| Compound | Symmetry | Case | Functional | Volume [Å³ per atom] | observed |
|---|---|---|---|---|---|
| hexagonal Lu2Sn | No. 194 | - | r2SCAN+SOC | 25.3 | - |
| tetragonal Au6HgPd | No. 139 | - | hybrid DFT (HSE06) | 17.6 | - |
| cubic O6Ra2TaTl | No. 225 | - | AM05 | 15.3 | - |
| monoclinic HgMg2S3TeZn | No. 8 | - | vdW-DF2 | 27.0 | - |
| tetragonal indium vanadate (InVO4) | No. 88 | - | DFT (r2SCAN) | 10.9 | InVO4 (Cmcm): volume = 13.53 Å³/atom (diffraction) |
| Ta5Zr | Cmmm | - | HSE12s | 18.9 | - |
| tetragonal C2GaSc4ZnZr2 | No. 139 | - | DFT-PBEsol | 17.5 | - |
| tetragonal Au2Sn | No. 129 | - | SCAN+rVV10 | 19.9 | - |
| Hf4SiGe3 | Pm | - | DFT-PBEsol | 17.5 | - |
| wurtzite-derived Mg2N3Sb | - | - | DFT (r2SCAN) | 13.5 | - |
| orthorhombic Co2CuTi2 | No. 71 | - | vdW-DF3-opt1 | 12.9 | - |
| orthorhombic AsBi3Ga3In | No. 38 | -0.5% biaxial strain in the (001) plane | hybrid DFT (HSE06) | 30.9 | - |
| TiNb2Ru5Al2 | P4/mmm | - | MACE-MPA-0 (machine-learned potential) | 14.8 | - |
| orthorhombic AlGa2N2P | No. 44 | - | PET-MAD-S 1.6 (machine-learned potential) | 13.7 | - |
| hexagonal BFe6GeSi | No. 174 | - | hybrid DFT (HSE06) | 11.4 | - |
| tetragonal HfPdZn2 | No. 123 | - | N12 | 16.1 | - |
| cubic PtSnZr | No. 216 | - | DFT-PBEsol | 21.2 | - |
| Cs2Sb2SSe3 | P1 | - | DFT-PBEsol | 38.7 | - |
| Sr2MgCrO6 | I4/m | - | DFT (r2SCAN) | 11.5 | - |
| WPt2 | Immm | - | OFR2 | 15.0 | - |
| monoclinic Hg3MgSSe2Te | No. 8 | +2.4% biaxial strain in the (100) plane | hybrid DFT (HSE06) | 30.0 | - |
| orthorhombic H2INaS | No. 51 | - | r2SCAN+SOC | 24.3 | - |
| BeCd2Te3 | Cc | - | hybrid DFT (HSE06) | 30.3 | - |
| tetragonal B2Ni2Zr | No. 139 | - | HSE12s | 10.2 | - |
| GeO | Imm2 | at 4 GPa | rVV10 | 16.3 | - |
| monoclinic Bi3In6SeTe2 | No. 12 | - | DFT-PBEsol | 28.7 | - |
| tetragonal zinc oxide (ZnO) | No. 87 | - | vdW-DF2 | 15.0 | ZnO (P63mc): volume = 11.80 Å³/atom (diffraction) |
| orthorhombic Rh2SiSn3 | No. 42 | - | PET-OMat-S (machine-learned potential) | 18.8 | - |
| cubic AuMoTa2 | No. 225 | - | hybrid DFT (HSE06) | 17.1 | - |
| monoclinic SeTeZr | No. 12 | - | r2SCAN+rVV10 | 28.6 | - |
| rhombohedral Mg2Ti3 | No. 166 | - | r2SCAN+D3(BJ) | 18.4 | - |
| rhombohedral HfO3Zn | No. 161 | +1.5% uniaxial strain along [1-100] | DFT-PBEsol | 11.5 | - |